First-principles data

Calculations on Pb8Zr7TcO24 in R3 with r²SCAN yield a mean atomic volume of 14.2 A^3/atom.
Calculations on Li3Sr8Cu2Si4I2Cl3 in R-3m with r2SCAN+rVV10 yield a mean atomic volume of 26.8 A^3/atom.
With r2SCAN+rVV10, we obtain for K4SiSeS3 in P-43n a mean atomic volume of 28.6 A^3/atom.
With r²SCAN, we obtain for FeAlN2 in P3m1 a mean atomic volume of 10.9 A^3/atom.
With r2SCAN+rVV10, we obtain for Y3ThN4 in R-3m a mean atomic volume of 15.2 A^3/atom.
Calculations on CdZnO(OH)F in R-3m with HSE06+D3 yield a mean atomic volume of 10.6 A^3/atom.
With r²SCAN, we obtain for Mn2Pd5In in Pbam a mean atomic volume of 15.5 A^3/atom.
With r2SCAN+rVV10, we obtain for BC2N in Cm a mean atomic volume of 8.8 A^3/atom.
Calculations on monoclinic tantalum(IV) telluride in C2/m with r2SCAN+rVV10 yield a mean atomic volume of 26.7 A^3/atom. In the lab, it shows a volume of 26.32 Å³/atom (diffraction).
Calculations on YCo2P2 in I4/mmm with r²SCAN yield a mean atomic volume of 13.8 A^3/atom.
Calculations on HfTiTa2Mo2Pb2 in Cmmm with PBEsol yield a mean atomic volume of 20.1 A^3/atom.
Calculations on HfIn14Sb15 in I-4 with r2SCAN+rVV10 yield a mean atomic volume of 34.8 A^3/atom.